* Zr₃Ga₃Al₂ [Pmmm, #47], biaxially strained by -0.75% in the (100) plane: DFT (r2SCAN) average volume per atom 18.0 Å³ per atom
* chalcopyrite AGS, biaxially strained by -0.8% in the (110) plane: DFT-PBEsol average volume per atom 20.7 Å³ per atom; vs lab value: unstrained AgGaS2 (I-42d): volume = 21.30 Å³/atom (diffraction)
* K₂CuAuCl₆ [I4/mmm, #139], biaxially strained by +1.5% in the (001) plane: SevenNet-0 (machine-learned potential) average volume per atom 27.7 Å³ per atom
* ZrNb₃C₂P₂ [P3m1, #156]: HSE12s+SOC average volume per atom 13.8 Å³ per atom
* Pd₆BBi₂ [Fm3̄m, #225]: DFT (r2SCAN) average volume per atom 16.6 Å³ per atom
* In₄B₃P₃As₄ [R3m, #160], under 4.5 GPa pressure: SevenNet-0 (machine-learned potential) (remark: doubtful: it relaxed to a cell whose proportions differ from the given one's by over 8%) average volume per atom 18.9 Å³ per atom
* R-phase NiTi [P3̄, #147]: PET-OMAD-S (machine-learned potential) average volume per atom 13.1 Å³ per atom; vs lab value: volume = 13.66 Å³/atom (diffraction)
* Cu3AuS2 [R32]: DFT (r2SCAN) average volume per atom 18.9 Å³ per atom
* Ag₇Zr₆F₃₁ [R3̄, #148]: PET-OMat-S (machine-learned potential) average volume per atom 13.1 Å³ per atom; vs lab value: volume = 12.61 Å³/atom (diffraction)
* ZnS [Pm-3m]: PET-OMAD-S (machine-learned potential) average volume per atom 15.4 Å³ per atom; vs lab value: ZnS (P63mc): volume = 19.81 Å³/atom (diffraction)
* SbS [F-43m]: rVV10 average volume per atom 33.0 Å³ per atom
* Sc₂Al₃SiGe [P1̄, #2], P1̄ chemical order, 0% hetero-pairs: SevenNet-l3i5 (machine-learned potential) average volume per atom 17.6 Å³ per atom
* ordered Hg₀.₂₅Zn₀.₇₅S₀.₂₅Se₀.₇₅ [Cm, #8]: Stillinger-Weber (force field) average volume per atom 23.3 Å³ per atom
* TeS [P1, #1]: DFT-PBEsol average volume per atom 26.2 Å³ per atom
* C9H5N [P-1], at 1 GPa: r2SCAN+rVV10 average volume per atom 9.9 Å³ per atom; vs lab value: C9H5N (P-1) at ambient pressure: volume = 11.28 Å³/atom (120 K, diffraction)
* gurimite (barium orthovanadate), uniaxial [11̄00] strain of +1%: DFT-PBEsol average volume per atom 15.5 Å³ per atom; vs lab value: unstrained Ba3V2O8 (R-3m): volume = 15.70 Å³/atom (diffraction)
* Y₃RhAgPdGa₃ [P6̄, #174]: hybrid DFT (HSE06) average volume per atom 19.9 Å³ per atom
* MnCu₄Hg₅ [P4/mmm, #123], biaxially strained by +2.4% in the (001) plane: DFT-PBEsol average volume per atom 16.2 Å³ per atom
* Sn2TeS6 [P-31m]: MACE-MPA-0+D3(BJ) (machine-learned potential) average volume per atom 23.2 Å³ per atom
* ordered PbSe₀.₅Te₀.₅ [Imma, #74]: DFT (LDA) average volume per atom 30.5 Å³ per atom
* MgNbCo2 [Fm-3m]: MS1 average volume per atom 13.7 Å³ per atom
* ordered Cs₀.₅Rb₁.₅Cd₂OTe₂ [P1, #1]: DFT (r2SCAN) average volume per atom 31.9 Å³ per atom
* InAl₂As₂Sb [Cm, #8]: PET-OMAD-S (machine-learned potential) average volume per atom 26.5 Å³ per atom
* Ir₈Ni₃ [C2/m, #12], uniaxial [001] strain of +1.5%: DFT-PBEsol average volume per atom 13.2 Å³ per atom
* AlB2-type BaGa₂: hybrid DFT (HSE06) average volume per atom 29.3 Å³ per atom
* Pd₃S [Cmcm, #63]: DFT (r2SCAN) average volume per atom 15.8 Å³ per atom
* ordered MgS₀.₂₅Se₀.₅Te₀.₂₅ [Aem2, #39]: DFT-PBEsol average volume per atom 26.8 Å³ per atom
* brownmillerite Sr₂In₂O₅ [Ima2, #46]: SevenNet-l3i5 (machine-learned potential) average volume per atom 16.2 Å³ per atom; vs lab value: volume = 15.46 Å³/atom (diffraction)
* anatase (titanium(IV) oxide): DFT (r2SCAN) average volume per atom 11.5 Å³ per atom; vs lab value: volume = 11.36 Å³/atom (diffraction)
* Na₂MgSnCl₆ [R3, #146]: PET-OMat-S (machine-learned potential) average volume per atom 26.1 Å³ per atom
* Na₂MnSnSe₄ [I4̄, #82]: PET-OMat-S (machine-learned potential) (remark: doubtful: it relaxed to a cell whose proportions differ from the given one's by over 8%) average volume per atom 30.1 Å³ per atom
* BeP2 [P21/c], +0.5% biaxial strain in the (010) plane: CHGNet 0.3.0 (machine-learned potential) average volume per atom 16.1 Å³ per atom